Computed values

Formula; Space group; Case; measured; Functional; Remark; Result
MgTe (magnesium telluride); P42/mnm, no. 136; -; MgTe (F-43m): band gap = 3.5 eV (quoted in the Experimental column of Table 1); HSE06; -; calculated lowest direct band-gap energy E_dir 3.277 eV
PdNiZr4; I422, no. 97; -; -; r2SCAN+rVV10; -; volume per atom 19.1 Å³/atom
Zn4CdSSe4; R3m, no. 160; -; -; r2SCAN+rVV10; -; calculated bandgap energy 1.35 eV
CsRbH4As2; Pm; -; -; r2SCAN+rVV10; -; formation enthalpy -0.31 eV/atom
LaPdZn2; R3m; -; -; HSE06; -; formation enthalpy -0.61 eV/atom
SnCu2STeSe; P21, no. 4; -; -; MACE-MPA-0 (machine-learned potential); -; incompressibility 48 GPa
CsCaP; P4/nmm; -0.5% biaxial strain in the (001) plane; -; HSE06; -; calculated bandgap energy 2.42 eV
SnCa8GeP2; I4/mmm, no. 139; P = 1 GPa; -; r2SCAN+SOC; -; DOS within ~0.4 eV of EF 0.356 states/eV per atom
PbK2Se2O8; R-3m, no. 166; biaxially strained by -0.8% in the (11-20) plane; -; PBEsol+D3; -; volume per atom 14.9 Å³/atom
BiCdSbF8; Cm, no. 8; using the MgBiSbF8 cell parameters; -; PET-MAD-S 1.6+D3(BJ) (machine-learned potential); without LO-TO splitting; highest optical phonon frequency at Γ 565 1/cm
Pb2SnSe2Te; P-3m1; +4.5% biaxial strain in the (10-10) plane; -; r2SCAN; -; "strain energy Es 28.68 meV atom⁻¹; mean in-plane stress σ∥ (positive = tensile) 3.209 GPa"
ZrSe2 (zirconium diselenide); R-3m, no. 166; P = 1 GPa; ZrSe2 (P-3m1) at ambient pressure: density = 5.47 g/cm³; r2SCAN+D3(BJ); -; "unit-cell edge length a 3.770 Å; c-axis length 18.59 Å; mass density 5.425 g/cm3; average nearest-neighbor distance 2.682 Å; shortest Zr–neighbor distance in the first coordination shell 2.682 Å; distance from Zr to its farthest first-shell neighbor 2.682 Å"